DFT results

| Formula | Space group | Theory | Calculated band gap [eV] | lab value |
|---|---|---|---|---|
| monoclinic potassium chlorate | - | r2SCAN | 5.95 | band gap = 8.0 eV (reflection and photoemission yield spectra) |
| CrUF<sub>6</sub> | C2/m, monoclinic | HSE06 | 2.39 | - |
| LiPaVS<sub>4</sub> | Imma, orthorhombic | HSE06 | 1.82 | - |
| Nb2RuPt6 | C2/m | r2SCAN | 0.00 | - |
| Ba4SrTe5 | R-3m | HSE06 | 2.29 | - |
| RbCdTiCl6 | Cc | HSE06 | 2.73 | - |
| Y2MgRhO6 | R3 | HSE06 | 1.62 | - |
| C<sub>12</sub>H<sub>7</sub>NO<sub>3</sub> | P-1, triclinic | HSE06 | 2.87 | - |